DFT results

Ca2ZnO3 [C2/m] was studied in DFT (r2SCAN), where its calculated smallest direct gap equals 3.880 eV. Within rVV10, ScSb3Se2Te4 [R3m, rhombohedral] is found to have a formation energy of -0.46 eV/atom. BaSe [R3m, rhombohedral] was studied in hybrid DFT (HSE06), where its calculated band gap equals 2.91 eV. Measurements on BaSe (Fm-3m) find a band gap of 3.58 eV. BeHg2Cd2S5 [Imm2, orthorhombic] was studied in PET-OMAD-S (machine-learned potential), where its shear modulus (Hill average) equals 20.63 GPa, its Young's modulus (Hill average) equals 55.90 GPa, its Poisson's ratio (Hill average) equals 0.355, its longitudinal speed of sound in a polycrystal equals 3.950 km/s, its transverse speed of sound in a polycrystal equals 1.873 km/s and its elastic Debye temperature equals 222.4 K. Within PET-MAD-S 1.6 (machine-learned potential), ordered Ta0.2Nb0.8 [I4/m, tetragonal] is found to have a formation energy of 0.00 eV/atom. Mg2Al2S3Te2 [P-3m1, trigonal] was studied in vdW-DF-cx, where its calculated band gap equals 2.08 eV. Within optPBE-vdW, ScNi2Si2 [I4/mmm, tetragonal] (remark: without LO-TO splitting) is found to have a highest zone-center phonon frequency of 454 cm-1. Mn2RuC6As6 [P-31m, trigonal] was studied in DFT (PBEsol) (remark: without LO-TO splitting), where its highest zone-center phonon frequency equals 1074 cm-1. LiAlS2 [P-3m1, trigonal] was studied in DFT (PBEsol), where its volume equals 15.6 Å³/atom. Within DFT (r2SCAN), ThOsH6 [R-3m] (+3% biaxial strain in the (10-10) plane) is found to have a calculated band gap of 2.29 eV. Within hybrid DFT (HSE06), CaSnAs2 [I-42d, tetragonal] (remark: doubtful: the cell is unstable against strain in DFT) is found to have an elastic constant C11 of 93.77 GPa, an elastic constant C12 of 39.03 GPa, an elastic constant C13 of 33.87 GPa, an elastic constant C33 of 24.28 GPa and an elastic constant C44 of 18.38 GPa. La2InGaO6 [R-3] was studied in PET-OMat-S (machine-learned potential), where its volume equals 13.3 Å³/atom. Within r2SCAN+rVV10, ZnCdHgSe2Te [Cm, monoclinic] is found to have a calculated band gap of 0.00 eV. BaAgN2 [P4/mmm, tetragonal] was studied in WC (remark: without LO-TO splitting), where its highest zone-center phonon frequency equals 525 cm-1. Cu2In2STe3 [C2, monoclinic] was studied in optB88-vdW, where its formation energy equals -0.35 eV/atom. zinc-blende ZnS [F-43m] (-3% uniaxial strain along [001]) was studied in DFT (r2SCAN), where its calculated band gap equals 2.66 eV. Experimentally, unstrained ZnS (β, zincblende, F-43m) has a band gap of 3.84 eV.